DFT results

Calculations on SnIrSr2O6 [P4/mmm] with SevenNet-0 (machine-learned potential) yield a mean atomic volume of 13.4 A^3/atom.

Calculations on trigonal selenium (+2% biaxial strain in the (0001) plane) with MACE-MPA-0+D3(BJ) (machine-learned potential) (remark: without LO-TO splitting) yield a highest optical phonon frequency at Γ of 212 1/cm. In the lab, unstrained Se (trigonal, P3121) shows a highest zone-centre phonon of 233 cm⁻¹ (vibrational spectroscopy).

With PBE0@PBE, we obtain for BiSrO2I [Cmcm] (+0.5% biaxial strain in the (010) plane) a computed minimum vertical band gap of 4.961 eV.

Calculations on GaLa6Mg [P4/mmm] with PET-OMAD-S (machine-learned potential) yield an E_form of -0.25 eV/atom.